Calculations on Li2Pd3 (space group R-3m) with r2SCAN yield a V/N of 14 Å3/atom.
With r2SCAN, we obtain for Sr3WO6 (space group R-3) a V/N of 15 Å3/atom.
Calculations on CsAuP (space group C2/m) with r2SCAN+rVV10 yield a V/N of 29 Å3/atom.
Calculations on NaAlTe$_2$ (space group I-42d) with r2SCAN+rVV10 yield a V/N of 33 Å3/atom.
With r2SCAN, we obtain for Pd2Tl2Pb (space group P-3m1) a V/N of 23 Å3/atom.
Calculations on BaPtSn (space group P2$_1$3) with r2SCAN yield a V/N of 30 Å3/atom.
Calculations on IrTeI (space group C2/m) with vdW-DF3-opt2 yield a V/N of 27 Å3/atom.
Calculations on MgPtAs (space group F-43m) with PBEsol yield a V/N of 18 Å3/atom.
Calculations on SnSb2Se5 (space group C2/m) with HSE06+D3 yield a V/N of 25 Å3/atom.
Calculations on ZnAu$_2$O$_4$ (space group C2/c) with r2SCAN yield a V/N of 12 Å3/atom.
Calculations on CeTi$_2$O$_6$ (space group P-31m) with r2SCAN yield a V/N of 12 Å3/atom. When CeTi2O6 (C2/c) is measured, the volume is 12.28 Å³/atom (diffraction).
Calculations on Ti2VRe6Al3 (space group Immm) with r2SCAN yield a V/N of 14 Å3/atom.